Calculated properties

When Ga2Se2Te [I41md] is calculated with DFT (LDA), the calculated band gap is 1.55 eV. When TiPt2S2Se4 [P3m1, trigonal] (keeping the HfPt2S2Se4 lattice) is calculated with r2SCAN+D3(BJ), the calculated band gap is 0.17 eV. We ran DFT (LDA) on wurtzite BeO [P63mc] and found that its calculated band gap is 7.57 eV. As measured, it has a band gap of 10.63 eV (wurtzite, 77 K, direct). When Sr4Sb2O [I4mm, tetragonal] (keeping the Sr4Bi2O lattice) is calculated with DD-RSH-CAM+SOC, the calculated band gap is 1.60 eV. We ran DFT-HSE06 on MnFeCoSi [F-43m] (remark: doubtful) and found that its calculated band gap is 0.00 eV. We ran DFT-HSE06 on In5P3As2 [C2, monoclinic] and found that its calculated band gap is 0.96 eV. Experimentally, In5P3As2 (alloy, F-43m) has a band gap of 0.93 eV (film, 4 K, photoluminescence). When ScAlSb2S6 [R3m, rhombohedral] is calculated with DFT (LDA), the calculated band gap is 0.65 eV. We ran GW (G₀W₀@r2SCAN) on MgCd2WN4 (magnesium cadmium tungsten nitride) [I-42m, tetragonal] (keeping the MgZn2WN4 lattice) and found that its calculated band gap is 2.90 eV.